r²SCAN run on tetragonal strontium iridium silicide (SrIr4Si3) [P4/mmm, tetragonal] finished: net moment = 0.0 μB per atom
r²SCAN run on orthorhombic Ca3C3Br2 [Cmcm, orthorhombic] finished: bulk modulus = 58 GPa
r2SCAN+rVV10 run on triclinic lead gallium oxide (Pb3Ga4O12) [P-1, triclinic] finished: bulk modulus = 168 GPa
AFQMC on the volume (with the RPA's size correction) run on trigonal calcium magnesium antimonide (CaMg2Sb2) [P-3m1, trigonal] finished: bulk modulus by AFQMC = 43.9 GPa, volume by AFQMC = 28.13 Å³ per atom, correction by AFQMC to the volume = -1.2 % [lab value: volume 28.51 Å³/atom (diffraction)]
r2SCAN+U run on triclinic copper vanadium oxide (CuV3O8) [P-1, triclinic] finished: bulk modulus = 60 GPa
r²SCAN run on AlB2-type ScB2 [P6/mmm] finished: bulk modulus = 196 GPa [lab value: bulk modulus 196 GPa (powder, high-pressure X-ray diffraction)]
the RPA on formation and cohesion (on r2SCAN's orbitals) run on rhombohedral Ca2AsI [R-3m, rhombohedral] finished: cohesive energy by the RPA = 3.36 eV per atom, formation energy by the RPA = -1.58 eV per atom
r2SCAN+rVV10 run on tetragonal ordered MgTe0.75Se0.25 [P-4m2, tetragonal] finished: net moment = 0.0 μB per atom